## PtIrO4 (#43), wavelength: 633, thickness: 200
PBEsol, from the optical spectrum results
Drude plasma frequency: 1.63 eV

## YbAuIn (#189)
r2SCAN results
total magnetic moment per atom: 0.00 μ_B/atom

## LaCoGeH (P4/nmm)
PBEsol results
heat of formation: -0.68 eV atom⁻¹

## Ba3Ti3O6(BO3)2 (#189)
DD-r2SCANH with spin-orbit coupling results
DD-r2SCANH minimum direct gap minus fundamental gap: 0.44 eV

## Ru3Rh3Ge8 (#82)
r2SCAN results
current spin polarization P (majority minus minority): 0.0 %
min. plasma freq. over all directions: 1.68 eV
maximum directional plasma frequency ωp,max: 2.45 eV
bulk resistivity times mean free path, ρ0λ: 32.1 10⁻¹⁶ Ω m²
resistivity–mean free path product along the most favorable axis: 23.3 10⁻¹⁶ Ω m²
product of bulk resistivity and mean free path along the least favourable axis: 39.6 10⁻¹⁶ Ω m²

## Cu4HfS4 (P-43m)
r2SCAN results
total magnetic moment per atom: 0.00 μ_B/atom

## As2P2S (#63)
r2SCAN results
density: 3.07 g/cm³
cohesive energy: 3.09 eV atom⁻¹

## InCr3Se6 (#148)
r2SCAN results
heat of formation: -0.77 eV atom⁻¹

## α-Li3N
HSE06 with spin-orbit coupling results
CBM spin splitting (HSE06): 0.000 meV
HSE06 band gap including spin-orbit coupling: 2.04 eV
HSE06 spin-splitting energy ΔE at the VBM: 0.000 meV
CBM Rashba splitting coefficient calculated with HSE06: 0.00 eV Å
Rashba spin-orbit coupling parameter at the top of the valence band in HSE06: 0.00 eV Å
HSE06+SOC band gap indirectness (E_dir − Eg): 0.23 eV
expt.: band gap 2.2 eV (300 K)

## Mg2Ga2Se5 (#44)
r2SCAN results
volume: 26.1 Å³/atom

## MgBe2Br6 (#25)
rev-vdW-DF2 results
total magnetic moment per atom: 0.00 μ_B/atom

## NbCO4 (#35)
r2SCAN+D4 results
heat of formation: -2.15 eV atom⁻¹

## Ti5SiSb2 (#140)
r2SCAN+rVV10 results
current spin polarization P (majority minus minority): 0.0 %
vF (rms): 2.20 10⁵ m/s
min. plasma freq. over all directions: 1.90 eV
bulk resistivity times mean free path, ρ0λ: 20.1 10⁻¹⁶ Ω m²
resistivity–mean free path product along the most favorable axis: 12.7 10⁻¹⁶ Ω m²
product of bulk resistivity and mean free path along the least favourable axis: 28.4 10⁻¹⁶ Ω m²

## Li4Zn7Sn3P10 (#5)
r2SCAN+rVV10 results
heat of formation: -0.43 eV atom⁻¹

## NaPaKr2Cl6 (#225)
r2SCAN+rVV10 results
total magnetic moment per atom: 0.00 μ_B/atom

## SbAsO3 (#9)
derived from perturbation theory for the dielectric response (r2SCAN) results
Δn (in-plane): 0.142

## Ca2Si (#225)
DD-r2SCANH results
theoretical bandgap energy: 1.19 eV
expt.: Ca2Si (Pnma): band gap 0.9 eV (298 K, from conductivity slope or optical absorption edge, not stated which)

## theta-Al2O3
r2SCAN results
density: 3.62 g/cm³
energy relative to the most stable decomposition products: 20 meV/atom
cohesive energy: 6.43 eV atom⁻¹
expt.: density 3.69 g/cm³ (θ); Al2O3 (phase not stated): cohesive energy 3060 kJ/mol (enthalpy of atomization)

## GeS (#36)
r2SCAN+rVV10 results
volume: 20.6 Å³/atom
expt.: GeS (Pnma): volume 20.48 Å³/atom (diffraction)

## CsI2Br (R3m)
r2SCAN+rVV10 results
dn_avg/dP: 76.30 10⁻³ per GPa
maximum M2 (longitudinal acoustic mode): 240.16 10⁻¹⁵ s³/kg
maximum n⁷p²/(ρv) for Brillouin scattering: 1805 10⁻⁹ m² s/kg

## Th2PtGe2 (#186)
PBEsol, fully quasi-harmonic results
average linear CTE at room temperature from full quasi-harmonic PBEsol calculations: 10.1 ppm/K

## Na2Al2O(BO3)2 (#164)
HSE06 results
volume: 14.3 Å³/atom
expt.: Na2Al2O(BO3)2 (P-31c): volume 11.78 Å³/atom (diffraction)

## NbTeCl3 (#5)
r2SCAN+rVV10 results
volume: 29.6 Å³/atom

## LaGa2I5 (P21/m)
r2SCAN+rVV10 results
theoretical bandgap energy: 1.45 eV

## SrCd4Al (Cmmm), wavelength: 532, thickness: 10
PBEsol, from the optical spectrum results
Drude plasma frequency: 5.48 eV

## NaYO2 (R-3m)
r2SCAN results
heat of formation: -3.04 eV atom⁻¹

## monoclinic NaSbS2 (#15)
G0W0 with spin-orbit coupling results
theoretical bandgap energy: 1.90 eV
expt.: band gap 1.73 eV (monoclinic, powder, 300 K, UV-Vis diffuse reflectance)

## Sc2PtAu (#123)
PBEsol results
density: 11.05 g/cm³
electronic DOS g(EF): 0.71 per eV per atom

## Hg2GeSe2S2 (#4)
r2SCAN results
largest principal effective mass of holes: 1.61 m_0
DOS effective mass md* for holes: 1.64 m_0
VB1–VB2 splitting at the VBM: 0.04 eV
minimum VB1–VB2 splitting over states near the VBM: 0.00 eV

## Sb2AsS2 (C2/m)
r2SCAN+rVV10 results
electron effective mass for density of states calculations: 0.41 m_0
minimum directional electron effective mass: 0.08 m_0
largest principal value of the conduction-band effective mass tensor: 1.09 m_0
energy of the next band above the CBM at the same k-point, relative to the CBM: 1.04 eV
DOS effective mass md* for holes: 0.41 m_0
mh* along the lightest direction: 0.21 m_0

## Li2BeZnP2 (#129)
HSE06 results
theoretical lowest direct bandgap: 1.71 eV

## GdReH9 (#187)
r2SCAN results
largest atomic magnetic moment: 6.98 Bohr magnetons
Js: 0.00 T
absolute DOS spin polarization at EF: 0.0 %
E(lowest non-FM order) − E(FM): -5 meV per magnetic atom